Task: estimate the r²SCAN result for Hf2KN3 [#164].
Answer: formation energy -1.7 eV/atom

Q: What does r²SCAN give for AlMnMoW [#216] (cell parameters taken from WMnFeAl)?
A: The mean distance to the nearest neighbour is 2.519 Å and the mean distance from the Mo site to its 8 nearest neighbours is 2.519 Å.

Task: estimate the DD-RSH-CAM result for Al2PSb [Pmc21] (at 4 GPa).
Answer: calculated smallest direct gap 1.374 eV

Q: What does PBEsol give for AsB2NbTa2 [#38] (remark: without LO-TO splitting)?
A: The highest zone-center phonon frequency is 539 cm-1.

Q: What does SG4 give for CsInSe2 [#119]?
A: The bulk modulus is 28 GPa.

Q: What does LDA give for Co2WAl [P4/mmm]?
A: The formation energy is -0.4 eV/atom.

Q: What does PET-OMat-S (machine-learned potential) give for CoMoPbRh5 [#47]?
A: The lowest optical phonon at the zone centre (negative if imaginary) is 89.31 cm⁻¹.

Task: estimate the AFQMC result for perovskite KZnF3 [Pm-3m].
Answer: volume 13 Å³/atom
When KZnF3 (Pm-3m) is measured, the volume is 13.29 Å³/atom (diffraction).

Q: What does r²SCAN give for beta-N4Si3 [#176]?
A: The calculated band gap is 5.0 eV.
In the lab, N4Si3 (amorphous) shows a band gap of 5.0 eV (298 K).

Task: estimate the HSE06 result for AlMnOs [#129].
Answer: density of states within about 0.2 eV of the Fermi level 0.469 states/eV per atom

Q: What does rSCAN give for In2MgSe4 [#111] (remark: doubtful: it includes the strain energy of another functional's geometry)?
A: The formation energy is -0.9 eV/atom.

Task: estimate the MACE-MPA-0 (machine-learned potential) result for AlCuMo3Nb3 [#146].
Answer: bulk modulus 184 GPa

Q: What does LDA give for Sn5SSe2Te2 [R3m] (on the lattice of Ge5SSe2Te2)?
A: The density of states within about 0.2 eV of the Fermi level is 0.114 states/eV per atom.

Q: What does PBEsol give for AsH4P3Ra4 [#160] (remark: doubtful)?
A: The static dielectric constant is 16.

Q: What does SOGGA11 give for F3Na3O3W [#146] (uniaxial [0001] strain of +1.2%)?
A: The calculated band gap is 5.0 eV.

Q: What does PBEsol give for Sc6Ag4AlIn [I4/mmm]?
A: The density of states within about 0.4 eV of the Fermi level is 0.869 states/eV per atom, the shear modulus (Hill average) is 37.13 GPa, the Young's modulus (Hill average) is 97.54 GPa, the elastic constant C11 is 150.1 GPa, the elastic constant C12 is 33.30 GPa and the elastic constant C13 is 76.76 GPa.

Task: estimate the r2SCAN+rVV10 result for O6PbSc2Ti [#146] (+1.2% equibiaxial strain in (0001)).
Answer: energy relative to the unstrained cell 3.609 meV/atom and mean in-plane stress, positive in tension 3.883 GPa

Task: estimate the HISS+SOC result for 1T-SiTe2 (+2% [11-20] uniaxial strain, lateral dimensions fixed).
Answer: calculated band gap 0.0 eV

Q: What does MACE-MPA-0 (machine-learned potential) give for CsNaCdO2 [C2/m]?
A: The volume is 20 Å³/atom.

Task: estimate the HSE06 result for AlBaSnZn2 [#107].
Answer: volume 24 Å³/atom

Q: What does BEEF-vdW give for PdPtTa2 [#65] (+1.5% equibiaxial strain in (001)) (remark: without LO-TO splitting)?
A: The highest zone-center phonon frequency is 180 cm-1.

Task: estimate the HSE06 result for AlN2Sc [#115] (+2% biaxial strain parallel to (110), zero out-of-plane strain).
Answer: calculated smallest direct gap 4.196 eV

Q: What does PBEsol give for Ba4SeTe3 [#65] (-1.6% equibiaxial strain in (001))?
A: The static dielectric constant is 13.

Q: What does optB88-vdW give for KCdSbBrCl5 [P1] (remark: doubtful: it relaxed to a cell whose proportions differ from the given one's by over 8%)?
A: The calculated smallest direct gap is 3.198 eV.